DFT results

Crystal & Symmetry & System & Method & Result & experiment \\
\hline
La1 Mn1 P2 Ru1 & I$\bar{4}$m2, #119 & - & r2SCAN meta-GGA & unit-cell parameter a 3.994 Å; c-axis length 10.62 Å; D$_{calc}$ 6.996 g cm⁻³; average distance from each atom to its closest neighbor 2.461 Å; average bond length from La to its 22 closest atoms 3.450 Å & - \\
ordered KNaS$_{0.5}$Se$_{0.5}$ & P4mm, #99 & - & B1WC & threshold energy for strong absorption (10 per micrometer) 4.199 eV; reflectance R at λ = 589 nm 10.48 %; real refractive index (589 nm) 1.957; optical extinction coefficient at a wavelength of 589 nm 0.000; real refractive index (193 nm) 1.913; optical extinction coefficient at a wavelength of 193 nm 1.234 & - \\
Ba2 O6 S1 Sr1 & Fm$\bar{3}$m, #225 & at 1.5 GPa & DFT (PBEsol) & static ε$_{r}$ 16.0 & - \\
Ag1 Li1 O4 Rb2 Th1 & Cm, #8 & - & HSE12 & B$_{0}$ 48 GPa & - \\
Y3NO3 & R-3m & - & r²SCAN+rVV10 & electron effective mass 0.57 m_e & - \\
fluorite-type strontium chloride & - & - & DFT (PBEsol) & V/N 27.5 Å³/atom & volume 28.30 Å³/atom (diffraction) \\
ordered Si$_{0.5}$Sn$_{0.25}$Ge$_{0.25}$ & Fmm2, #42 & - & optB86b-vdW & calculated bandgap 0.00 eV & - \\
Cu2 In2 S2 Se3 Zn1 & Cm, #8 & - & r²SCAN+rVV10 & calculated minimum direct band gap 0.269 eV & - \\